Calculated properties

| formula | space group | functional | result | expt. |
|---|---|---|---|---|
| CaAg2SnBr6 | R-3 | r2SCAN+rVV10 shifted to the HSE06 gap | static refractive index n(0) 2.11; high-frequency dielectric constant 4.43; real part of the complex refractive index at 589 nm 2.20; birefringence in the long-wavelength limit 0.034; Δn at 589 nm 0.040; Abbe coefficient 15 | - |
| SrHgRe2O8 | C2/m | r2SCAN+rVV10 shifted to the HSE06 gap | static refractive index n(0) 1.86; high-frequency dielectric constant 3.46; real part of the complex refractive index at 589 nm 1.93; birefringence in the long-wavelength limit 0.007; Δn at 589 nm 0.008; Abbe coefficient 16 | - |
| C20H14ClN | P-1 | r2SCAN+rVV10 shifted to the HSE06 gap | static refractive index n(0) 1.89; high-frequency dielectric constant 3.58; real part of the complex refractive index at 589 nm 1.98; birefringence in the long-wavelength limit 0.494; Δn at 589 nm 0.606; Abbe coefficient 12 | - |
| C16H13FN2O6 | P21, no. 4 | r2SCAN+rVV10 shifted to the HSE06 gap | static refractive index n(0) 1.72; high-frequency dielectric constant 2.97; real part of the complex refractive index at 589 nm 1.76; birefringence in the long-wavelength limit 0.194; Δn at 589 nm 0.220; Abbe coefficient 25 | - |
| NaInGeS4 | Cmcm | r2SCAN+rVV10 shifted to the HSE06 gap | static refractive index n(0) 2.21; high-frequency dielectric constant 4.88; real part of the complex refractive index at 589 nm 2.31; birefringence in the long-wavelength limit 0.173; Δn at 589 nm 0.187; photon energy at which the direct absorption coefficient reaches 1 μm⁻¹ 2.86 eV | - |
| Mn3O4F2 | C2/m, no. 12 | r2SCAN+U shifted to the HSE06 gap | static refractive index n(0) 2.40; high-frequency dielectric constant 5.77; real part of the complex refractive index at 589 nm 2.93; birefringence in the long-wavelength limit 0.146; Δn at 589 nm 0.481; photon energy at which the direct absorption coefficient reaches 1 μm⁻¹ 2.08 eV | - |
| K2Co3(SO4)3(OH)2·2H2O | Cmc21, no. 36 | r2SCAN+U shifted to the HSE06 gap | static refractive index n(0) 1.62; high-frequency dielectric constant 2.61; real part of the complex refractive index at 589 nm 1.63; birefringence in the long-wavelength limit 0.012; Δn at 589 nm 0.013; Abbe coefficient 66 | - |
| CaTi4O8 | C2/m, no. 12 | r2SCAN+U shifted to the HSE06 gap | static refractive index n(0) 2.24; high-frequency dielectric constant 5.01; real part of the complex refractive index at 589 nm 2.12; birefringence in the long-wavelength limit 0.580; Δn at 589 nm 0.447; photon energy at which the direct absorption coefficient reaches 1 μm⁻¹ 1.53 eV | - |
| Ba3Gd2IrO9 | P-3m1 | r2SCAN shifted to the HSE06 gap | static refractive index n(0) 2.30; high-frequency dielectric constant 5.29; real part of the complex refractive index at 589 nm 2.43; birefringence in the long-wavelength limit 0.021; Δn at 589 nm 0.082; photon energy at which the direct absorption coefficient reaches 1 μm⁻¹ 1.82 eV | - |
| Cu2AuF8 | C2/m | r2SCAN+rVV10 shifted to the HSE06 gap | static refractive index n(0) 2.81; high-frequency dielectric constant 7.92; real part of the complex refractive index at 589 nm 1.86; birefringence in the long-wavelength limit 2.300; Δn at 589 nm 0.472; photon energy at which the direct absorption coefficient reaches 1 μm⁻¹ 0.69 eV | - |
| TlUCl4 | C2/c, no. 15 | r2SCAN+U shifted to the HSE06 gap | static refractive index n(0) 2.68; high-frequency dielectric constant 7.21; birefringence in the long-wavelength limit 1.846; Δn at 589 nm 0.995; photon energy at which the direct absorption coefficient reaches 1 μm⁻¹ 0.84 eV; calculated absorption onset relative to the band gap 0.01 eV | - |
| C10H6BrNO2 | P-1, no. 2 | r2SCAN+rVV10 shifted to the HSE06 gap | static refractive index n(0) 2.04; high-frequency dielectric constant 4.18; real part of the complex refractive index at 589 nm 2.34; birefringence in the long-wavelength limit 1.003; Δn at 589 nm 1.564; photon energy at which the direct absorption coefficient reaches 1 μm⁻¹ 2.59 eV | - |
| beta-BeCl2 | - | r2SCAN shifted to the HSE06 gap | static refractive index n(0) 1.66; high-frequency dielectric constant 2.77; real part of the complex refractive index at 589 nm 1.68; birefringence in the long-wavelength limit 0.003; Δn at 589 nm 0.003; Abbe coefficient 57 | BeCl2 (phase not stated): refractive index 1.719 (293 K) |
| CaZn2(O2)(PO4)2 | C2/c, no. 15 | r2SCAN shifted to the HSE06 gap | static refractive index n(0) 1.58; high-frequency dielectric constant 2.50; real part of the complex refractive index at 589 nm 1.60; birefringence in the long-wavelength limit 0.026; Δn at 589 nm 0.028; Abbe coefficient 47 | - |
| Rh2(SeO3)3 | P63/m, no. 176 | r2SCAN shifted to the HSE06 gap | static refractive index n(0) 2.19; high-frequency dielectric constant 4.80; real part of the complex refractive index at 589 nm 2.30; birefringence in the long-wavelength limit 0.260; Δn at 589 nm 0.308; Abbe coefficient 14 | - |
| CuZn2WO6 | P21/c, no. 14 | r2SCAN shifted to the HSE06 gap | static refractive index n(0) 2.29; high-frequency dielectric constant 5.23; real part of the complex refractive index at 589 nm 2.39; birefringence in the long-wavelength limit 0.177; Δn at 589 nm 0.228; Abbe coefficient 15 | - |
| MnTiTaO6 | P42nm, no. 102 | r2SCAN+U shifted to the HSE06 gap | static refractive index n(0) 2.30; high-frequency dielectric constant 5.29; real part of the complex refractive index at 589 nm 2.40; birefringence in the long-wavelength limit 0.221; Δn at 589 nm 0.237; photon energy at which the direct absorption coefficient reaches 1 μm⁻¹ 2.74 eV | - |
| CsBi | P21/c, no. 14 | r2SCAN shifted to the HSE06 gap with spin–orbit coupling | static refractive index n(0) 3.40; high-frequency dielectric constant 11.6; real part of the complex refractive index at 589 nm 2.32; birefringence in the long-wavelength limit 1.285; Δn at 589 nm 0.902; photon energy at which the direct absorption coefficient reaches 1 μm⁻¹ 0.64 eV | - |
| γ-Ge3N4 | - | r2SCAN shifted to the HSE06 gap | static refractive index n(0) 2.40; high-frequency dielectric constant 5.78; real part of the complex refractive index at 589 nm 2.47; Abbe coefficient 31; photon energy at which the direct absorption coefficient reaches 1 μm⁻¹ 3.95 eV; calculated absorption onset relative to the band gap 0.51 eV | refractive index 2.4 (Brillouin scattering combined with laser ultrasonics) |
| CaAl2SiO6 | P2/c, no. 13 | r2SCAN shifted to the HSE06 gap | static refractive index n(0) 1.69; high-frequency dielectric constant 2.85; real part of the complex refractive index at 589 nm 1.70; birefringence in the long-wavelength limit 0.027; Δn at 589 nm 0.028; Abbe coefficient 73 | CaAl2SiO6 (clinopyroxene, C2/c): refractive index 1.735 (at 589 nm, greatest principal value) |
| Rb3Pb2Br5Cl2 | I4/mmm | r2SCAN+rVV10 shifted to the HSE06 gap | static refractive index n(0) 1.91; high-frequency dielectric constant 3.67; real part of the complex refractive index at 589 nm 2.05; birefringence in the long-wavelength limit 0.099; Δn at 589 nm 0.182; photon energy at which the direct absorption coefficient reaches 1 μm⁻¹ 2.64 eV | - |
| Cs2HgTiS4 | Fddd, no. 70 | r2SCAN+rVV10 shifted to the HSE06 gap | static refractive index n(0) 2.10; high-frequency dielectric constant 4.43; real part of the complex refractive index at 589 nm 2.21; birefringence in the long-wavelength limit 0.120; Δn at 589 nm 0.136; Abbe coefficient 14 | - |
| C8H6Br4 | P-1, no. 2 | r2SCAN+rVV10 shifted to the HSE06 gap | static refractive index n(0) 1.88; high-frequency dielectric constant 3.55; real part of the complex refractive index at 589 nm 1.94; birefringence in the long-wavelength limit 0.071; Δn at 589 nm 0.085; Abbe coefficient 21 | - |
| KDySiS4 | P21, no. 4 | r2SCAN shifted to the HSE06 gap | static refractive index n(0) 2.13; high-frequency dielectric constant 4.53; real part of the complex refractive index at 589 nm 2.20; birefringence in the long-wavelength limit 0.084; Δn at 589 nm 0.099; Abbe coefficient 21 | - |